crystal; symmetry; case; method; remark; result; observed
HfTiAuCu; P4mm; point defect Co(Cu), doped with 12.5% cobalt; r²SCAN; -; "lattice constant a 3.294 Å; lattice constant c 6.143 Å; mean distance from the doped site to its 9 nearest neighbours 2.758 Å; change in volume per atom -0.341 %"; -
CaSn2S4; Ama2; point defect Vac(S)× (3-fold site), 28-atom supercell, elemental reference states; GGA-PBEsol; -; formation energy 1.08 eV; -
Ir16SiO31; R3; -; LDA; -; density of states within about 0.4 eV of the Fermi level 0.584 states/eV per atom; -
Ti6NbBi; Amm2; point defect Vac(Ti)× (site 3 of 4), 32-site supercell; r²SCAN; -; density of states within about 0.4 eV of the Fermi level 1.183 states/eV per atom; -
ordered Ga0.8Al0.2P; R3m; (11-20) face, film thickness 5.8 Å; AM05; -; ionization energy 5.36 eV; -
IrPtSi; F-43m; (110) surface, 8.0 Å film; vdW-DF; -; work function 5.03 eV; -
rock-salt InN; -; point defect F(N), sublattice concentration 1/16; PET-MAD-S 1.6 (machine-learned potential); -; substitution energy -3.49 eV; -
VTe2H; R3m; -; TASK; -; mean electron effective mass 0.67 m_e; -
HfZrMoZn; F-43m; neutral Mo vacancy, 32-atom cell; r²SCAN; -; "mean outward shift of the defect site's first shell of neighbours -0.042 Å; largest shift of a host atom 0.061 Å"; -
GeSiN2O; Pmm2; point defect S(N) (next to 1 Ge and 2 Si), sublattice concentration 1/16; GGA-PBEsol; -; substitution energy 2.38 eV; -
Hf5N4; R-3m; point defect O(N) (site 2 of 2), sublattice concentration 1/16; GGA-PBEsol; -; density of states within about 0.4 eV of the Fermi level 0.431 states/eV per atom; -
Pd5CuSe8; I-4m2; point defect C(i)×, 28-atom supercell, elemental reference states; HSE06; doubtful: it includes the strain energy of another functional's geometry; formation energy 3.76 eV; -
CeTi2O6; P-31m; -; MACE-MPA-0 (machine-learned potential); -; volume 12.4 Å³/atom; CeTi2O6 (C2/c): volume = 12.28 Å³/atom (diffraction)
Ni3AgC; Pm-3m; -; r²SCAN; -; "density of states within about 0.4 eV of the Fermi level 0.722 states/eV per atom; spin polarisation near the Fermi level -8.08 %; largest spin moment on one atom 0.295 μB"; -
Fe5As4; Imm2; -; GGA-PBEsol; -; volume 13.0 Å³/atom; -
Cs2RbScF6; Fm-3m; (110) face, film thickness 6.6 Å; SevenNet-0 (machine-learned potential); -; surface energy 0.26 J/m2; -